First-principles data

DD-RSH-CAM predicts that C3H4I2O2 [P21/c] (external pressure of 1 GPa) has a calculated band gap of 5.30 eV.
hybrid DFT (HSE06) gives La2CuIrAs2O2 [P-4m2] ((001) biaxial strain, ε = -1.5%) a calculated band gap of 0.00 eV.
rVV10 gives C26H26S2 [P-1] (at 3 GPa) (remark: doubtful: the cell isn't fully relaxed) a mean electron mass of 2.33 m_e.
DFT (r2SCAN) gives Ti2Cr6C4AsP3 [Cm] (remark: doubtful) a density of 5.557 g/cm³, a mean distance to the nearest neighbour of 2.157 Å, a lattice constant a of 22.62 Å, a lattice constant b of 3.146 Å, a lattice constant c of 5.391 Å and a β of the conventional cell of 103.7 °.
DFT (PBEsol) predicts that NaAgBaFeV2O8 [P3m1] ((0001) biaxial strain, ε = +2%) has an energy relative to the unstrained cell of 6.034 meV/atom and a mean in-plane stress, positive in tension of 3.966 GPa.
PET-OMAD-S (machine-learned potential) gives Nb8Au [I4/mmm] a volume of 17.5 Å³/atom.
DFT (r2SCAN) predicts that Sc3NiZn2 [P-3m1] (external pressure of 9 GPa) has a density of states within about 0.2 eV of the Fermi level of 0.608 states/eV per atom.
SevenNet-0 (machine-learned potential) gives LaAsS4 [I41/a] a lowest optical phonon at the zone centre (negative if imaginary) of 57.14 cm⁻¹.
DFT (r2SCAN) gives ScB3N4 [P-43m] (P-42m order) a median energy of the optical transitions of 8.886 eV.
DFT (PBEsol) predicts that PbSnHgSe3 [Imm2] has an energy of formation of -0.35 eV/atom.
PBE+U predicts that NiZn3Mn8O16 [P-4m2] has a largest spin moment on one atom of 3.860 μB.
PET-OMAD-S (machine-learned potential) gives BeTiIrGa [F-43m] a lowest optical phonon at the zone centre (negative if imaginary) of 154.9 cm⁻¹.
DFT (r2SCAN) predicts that Ti3TaC3 [Cmcm] (-1.6% biaxial strain in the (010) plane) has a density of states within about 0.4 eV of the Fermi level of 0.326 states/eV per atom, an energy relative to the unstrained cell of 9.674 meV/atom and a mean in-plane stress, positive in tension of -8.693 GPa.
optB88-vdW gives FePt6Ni [P4/mmm] a density of states within about 0.4 eV of the Fermi level of 1.252 states/eV per atom, a spin polarisation near the Fermi level of -15.57 % and a largest spin moment on one atom of 3.188 μB.
DFT (r2SCAN) gives Al7P6Sb [Cm] ([010] axis strained uniaxially by +0.75%) a mean electron mass of 0.33 m_e.
r²SCAN+D3(BJ) gives C2H18ZnN2O12S2 [P-1] (external pressure of 1 GPa) a volume of 8.0 Å³/atom.
DFT (r2SCAN) gives titanium dioxide(B) a shortest distance from O to its first shell of neighbours of 1.770 Å and a longest distance from O to its first shell of neighbours of 2.128 Å.
DFT (PBEsol) predicts that TaMoCo5Pt [P4/mmm] (on the lattice of TaMoCo5Ni) has a net moment of 0.12 μB/atom.
r²SCAN+D3(BJ) predicts that Ga2ScB3N6 [P-62m] has a mean electron mass of 0.39 m_e.
DFT (r2SCAN) gives wurtzite indium antimonide a lattice constant a of 4.623 Å, a lattice constant c of 7.609 Å, a density of 5.578 g/cm³ and a mean distance to the nearest neighbour of 2.836 Å. Experimentally, InSb (P63mc) has a = 4.571, c = 7.522 Å (nanostructure, X-ray diffraction). Experimentally, InSb (cubic, F-43m) has a density of 5.775 g/cm³ (300 K).
r²SCAN+rVV10 predicts that C5H10N2NiO8 [P-1] (remark: without LO-TO splitting) has a top optical phonon of 3541 cm-1.
hybrid DFT (HSE06) gives Sc3HfAg4 [I4/mmm] (I4/mmm order with 42% unlike pairs) a density of states within about 0.4 eV of the Fermi level of 0.655 states/eV per atom.
RPA@r²SCAN gives CaSbAsO6 [P312] an energy of formation of -2.05 eV/atom.
AK13 gives carbon disulfide (CS2) [Pa-3] a calculated band gap of 3.88 eV.
DFT (PBEsol) gives Cu2CdPbSeS3 [P1] a density of states within about 0.2 eV of the Fermi level of 0.335 states/eV per atom.
DFT (PBEsol) predicts that PtInPb [P4/nmm] (remark: without LO-TO splitting) has a top optical phonon of 150 cm-1.
DFT (r2SCAN) gives CoNi12Ag3 [P4/mmm] a transverse speed of sound in a polycrystal of 2.866 km/s and an elastic Debye temperature of 420.0 K.
hybrid DFT (HSE06) predicts that Pb2TiO4 [I4/mmm] (in the unit cell of Ca2TiO4) has a mean distance to the nearest neighbour of 2.012 Å and a mean distance from the Pb site to its first shell of neighbours of 2.282 Å.
SevenNet-0+D3(BJ) (machine-learned potential) predicts that TiAlO3 [R3m] has an energy of formation of -2.58 eV/atom.
DFT (PBEsol) predicts that MnIr4CuAl2 [P4/mmm] has a calculated band gap of 0.00 eV.
DFT (r2SCAN) predicts that LaMn2SiN [Cmcm] has a largest spin moment on one atom of 3.470 μB.
hybrid DFT (HSE06) gives Y2Cr2C3 [C2/m] ((001) biaxial strain, ε = +1%) a volume of 13.3 Å³/atom.